[HSE] trigonal YScInN3 in P3m1, neutral scandium-on-indium antisite defect, 24 atoms/cell: calculated widest gap near the Fermi level = 1.984 eV, calculated gap between filled and empty levels = 1.984 eV
[LDA] trigonal InAlPAs in P3m1, carbon atom occupying an arsenic lattice site, 1/9 substitution: calculated widest gap near the Fermi level = 0.578 eV, calculated gap between filled and empty levels = 0.000 eV
[GGA-PBE] monoclinic CuGaSiO4 in Cc: calculated widest gap near the Fermi level = 0.738 eV, calculated gap between filled and empty levels = 0.738 eV
[r²SCAN] B1 silver monochloride, magnesium atom occupying a silver lattice site, doped with 6.25% magnesium: calculated widest gap near the Fermi level = 1.408 eV, calculated gap between filled and empty levels = 0.000 eV [experiment: undoped AgCl (Fm-3m): band gap 3.2 eV (indirect)]
[GGA-PBEsol] tetragonal GaAlN2 in P-4m2, oxygen atom occupying a nitrogen lattice site (next to 4 Al), doped with 6.25% oxygen: calculated widest gap near the Fermi level = 2.380 eV, calculated gap between filled and empty levels = 0.000 eV
[LDA] MgSn2GeO4 in Pm, neutral O vacancy (next to 1 Ge, 2 Mg and 1 Sn), 32-atom cell: calculated widest gap near the Fermi level = 0.532 eV, calculated gap between filled and empty levels = 0.532 eV
[HSE06+D3(BJ)-ATM] Ba2AlTaO6 in Fm-3m: calculated widest gap near the Fermi level = 5.206 eV, calculated gap between filled and empty levels = 5.206 eV
[r²SCAN+rVV10] monoclinic Ge4SSe3 in Pm: calculated widest gap near the Fermi level = 1.202 eV, calculated gap between filled and empty levels = 1.202 eV [experiment: GeS0.25Se0.75 (alloy, Pnma): band gap 1.27 eV (nanostructure, diffuse reflectance)]
[GGA-PBEsol] HfSe2 (hafnium(IV) selenide), vanadium atom occupying a hafnium lattice site in a sheet, 1/12 substitution (remark: doubtful: the moment doesn't fit the electron count, so bands are partly filled on this k-mesh): calculated widest gap near the Fermi level = 0.236 eV, calculated gap between filled and empty levels = 0.000 eV
[GGA-PBE] rutile germanium(IV) oxide in P42/mnm: calculated widest gap near the Fermi level = 1.201 eV, calculated gap between filled and empty levels = 1.201 eV [experiment: optical gap 5.35 eV (rutile, direct-allowed transition)]
[LDA] Mg2ZnCl6, selenium atom occupying a chlorine lattice site (next to 1 Mg and 2 Zn) in a sheet, 1/18 substitution: calculated widest gap near the Fermi level = 3.697 eV, calculated gap between filled and empty levels = 0.327 eV
[GGA-PBEsol] PtSSe, neutral Pt-on-S antisite in a sheet, 36-atom cell: calculated widest gap near the Fermi level = 1.388 eV, calculated gap between filled and empty levels = 1.388 eV